tetragonal Ba₂BiF₂SbZn₂ (P4mm)
functional: BLYP
volume: 26.9 Å³/atom

titanium dioxide-II (Pbcn), uniaxial [010] strain of -1.2%
functional: DFT (PBEsol)
volume: 10.1 Å³/atom
experimental value: unstrained TiO2 (P42/mnm): volume 10.41 Å³/atom (diffraction)

NaLaTe2 (P-3m1)
functional: DFT (PBEsol)
volume: 34.1 Å³/atom

monoclinic C₃NbSi₃Sn (Pm)
functional: PET-OMAD-S (machine-learned potential)
volume: 13.9 Å³/atom